{"formula": "w-boron nitride", "sg": "P63mc, #186", "case": "+2% (0001) biaxial strain", "xc": "DFT (LDA)", "remark": "without LO-TO splitting", "top zone-centre optical mode [cm-1]": 1110, "lab value": "unstrained BN (hexagonal, AA' stacking, P63/mmc): highest zone-centre phonon 1366 cm⁻¹ (Raman spectroscopy)"}
{"formula": "Ca2O6SnZr", "sg": "P4/mmm, #123", "xc": "WC", "remark": "without LO-TO splitting", "top zone-centre optical mode [cm-1]": 830}
{"formula": "SnGeSiN4", "sg": "Pm", "xc": "PET-OMat-S (machine-learned potential)", "remark": "without LO-TO splitting", "top zone-centre optical mode [cm-1]": 970}
{"formula": "As2Se3Y4", "sg": "P-6m2, #187", "xc": "PET-MAD-S 1.6+D3(BJ) (machine-learned potential)", "remark": "without LO-TO splitting", "top zone-centre optical mode [cm-1]": 246}
{"formula": "wurtzite gallium antimonide", "sg": "P63mc, #186", "case": "+1% (10-10) biaxial strain", "xc": "PET-OMat-S (machine-learned potential)", "remark": "without LO-TO splitting", "top zone-centre optical mode [cm-1]": 207, "lab value": "GaSb (F-43m): highest zone-centre phonon 226 cm⁻¹ (by Raman scattering, on a bulk sample)"}
{"formula": "1T-PtSe2", "sg": "P-3m1", "case": "+0.8% biaxial strain in the (0001) plane", "xc": "PBE+D3(BJ)", "remark": "without LO-TO splitting", "top zone-centre optical mode [cm-1]": 214}
{"formula": "InTe", "sg": "Fm-3m", "case": "at 1 GPa", "xc": "PET-OMat-S (machine-learned potential)", "remark": "without LO-TO splitting", "top zone-centre optical mode [cm-1]": 73}
{"formula": "ordered AlAs0.5Sb0.5", "sg": "P-4m2, #115", "xc": "DFT-r2SCAN", "remark": "without LO-TO splitting", "top zone-centre optical mode [cm-1]": 364}